Within GGA-PBEsol, ScInO3 (scandium indium oxide) (space group R32, #155) (uniaxial strain ε = +1.6% along [11-20]) is found to have a volume of 12.3 Å3/atom.
Within GGA-PBE, Y3Sc3InN7 (yttrium scandium indium nitride) (space group R3m, #160) (uniaxial strain ε = +1.5% along [0001]) is found to have a volume of 13.2 Å3/atom.
intermetallic PdNi2 (space group C2/c, #15) was studied in EAM (force field), where its volume equals 12.4 Å3/atom.
layered α-AlLiO2 (+1.2% (0001) biaxial strain) was studied in rigid-ion Morse (force field), where its volume equals 8.1 Å3/atom. In experiments on unstrained AlLiO2 (P41212), the volume is 10.52 Å³/atom (diffraction).
In2TeS (space group Fmmm, #69) (+1% (100) biaxial strain) was studied in GGA-PBE, where its volume equals 31.4 Å3/atom.
Ag2S (silver sulfide) (space group Cmcm, #63) (-0.5% (001) biaxial strain) was studied in r²SCAN, where its volume equals 20.3 Å3/atom. Experimentally, unstrained Ag2S (P21/c) has a volume of 18.95 Å³/atom (diffraction).
Within GGA-PBE, L12 Fe3Ga (space group Pm-3m) (spins ferromagnetic) is found to have a volume of 12.4 Å3/atom. In the lab, Fe3Ga (Pm-3m) shows a volume of 12.45 Å³/atom (diffraction).
Within GGA-PBE, pyrite-type PdS2 (space group Pa-3, #205) is found to have a volume of 17.6 Å3/atom. In experiments on PdS2 (Pbca), the volume is 18.99 Å³/atom (diffraction).